Simulation summary

Compound & Space group & Case & Functional & Remark & Electron affinity [eV] & measured \\
\hline
zinc-blende aluminium arsenide (100) & F-43m, No. 216 & half a layer of Al termination above As, from the bulk band edges & DFT-HSE06 & - & 3.6 & AlAs (zincblende, F-43m): electron affinity 3.5 eV (298 K) \\
rhombohedral Ag3NSeO3 (11-20) & R3c, No. 161 & Ag termination above O, from the bulk band edges & DFT-HSE06 & - & 4.2 & - \\
orthorhombic SrCaSn2O6 (010) & Pmn2_1, No. 31 & 2 O termination above SrO, from the bulk band edges & DFT-HSE06 & - & 3.6 & - \\
orthorhombic YTi2O5 (010) & Pmmn, No. 59 & O termination above Ti, from the bulk band edges & DFT-HSE06 & - & 2.0 & - \\
ZrPN3 & C2/c & (22-1) surface, ending in 2 N over N, from the bulk band edges & DFT-r2SCAN & - & 4.0 & - \\
Pr(SO4)Cl & P21/c & (100) surface, ending in half a plane of O over SO, from the bulk band edges & DFT-r2SCAN & 4f levels left out & 3.5 & - \\
cubic Cu2O (red copper oxide) & Pn-3m, No. 224 & (110) slab, half a layer of Cu termination above CuO, from the bulk band edges & DFT-HSE06 & - & 3.1 & Cu2O (cuprite, Pn-3m): electron affinity 3.2 eV \\
Y3VO7 & C2221 & (110) surface, ending in O over 2 O, from the bulk band edges & DFT-r2SCAN & - & 4.8 & - \\
Ca4Ti3O10 & Pbca & (010) surface, ending in 3 O over 2 Ca, from the bulk band edges & DFT-r2SCAN & - & 3.7 & - \\
SrLa2Ta2N6 & I4/mmm & (103) surface, ending in N over La and N, from the bulk band edges & DFT-r2SCAN & - & 2.7 & - \\
rhombohedral AgCSO3F3 (silver(I) triflate) & R-3, No. 148 & (10-11) slab, F termination above O (out of AgO), F, C (out of CF), S, O, F (out of CF), O, Ag (out of AgO) and F, from the bulk band edges & r2SCAN+rVV10 & - & 5.0 & - \\
cubic InAl3P4 (100) & P-43m, No. 215 & Al (out of InAl) termination above 2 P, from the bulk band edges & DFT-r2SCAN & - & 4.2 & - \\
orthorhombic TlAgS (001) & Pnma, No. 62 & Ag termination above S, from the bulk band edges & DFT-r2SCAN & - & 3.3 & - \\
orthorhombic Na2UO2(BO3) & Cmcm, No. 63 & (110) slab, O termination above U, from the bulk band edges & r2SCAN+U & - & 2.4 & - \\
orthorhombic RuGa2 (111) & Fddd, No. 70 & Ga termination above Ga and Ru, from the bulk band edges & DFT-r2SCAN & - & 3.9 & - \\
SrLaPS & R3m & (11-20) surface, ending in SrLaPS over SrLaPS, from the bulk band edges & r2SCAN+rVV10 & - & 3.0 & - \\